DFT results

M-YTaO4 in C2/c, +3% uniaxial strain along [100], other dimensions held by hybrid DFT (HSE06) (remark: without LO-TO splitting) → top zone-centre optical mode 815 1/cm; vs experimental value: unstrained YTaO4 (C2/c): highest zone-centre phonon 825 cm⁻¹ (powder, Raman at room temperature)
Ga1 In1 P2 in Cmmm, orthorhombic, external pressure of 3 GPa by N12 (remark: without LO-TO splitting) → top zone-centre optical mode 406 1/cm; vs experimental value: Ga1 In1 P2 (alloy, F-43m) at ambient pressure: highest zone-centre phonon 372 cm⁻¹ (infrared transmission)
Mg4SSe3 in Pm-3m, -1.5% uniaxial strain along [001], other dimensions held by DFT-PBEsol (remark: without LO-TO splitting) → top zone-centre optical mode 270 1/cm
Al2Se3 in Imm2 by PET-OMAD-S (machine-learned potential) (remark: without LO-TO splitting) → top zone-centre optical mode 410 1/cm
Ge2Se3 in R-3 by DFT (LDA) (remark: without LO-TO splitting) → top zone-centre optical mode 204 1/cm
Ga2 Ir3 Zr2 in R3̄m, rhombohedral by PET-OMat-S (machine-learned potential) (remark: without LO-TO splitting) → top zone-centre optical mode 214 1/cm
Cu2 In2 Y1 Zr1 in P6̄m2, hexagonal by PET-MAD-S 1.6 (machine-learned potential) (remark: without LO-TO splitting) → top zone-centre optical mode 202 1/cm
Pb4 S1 Se2 Te1 in Cm, monoclinic, +1% axial strain in the [001] direction by GFN1-xTB (tight binding) (remark: without LO-TO splitting) → top zone-centre optical mode 249 1/cm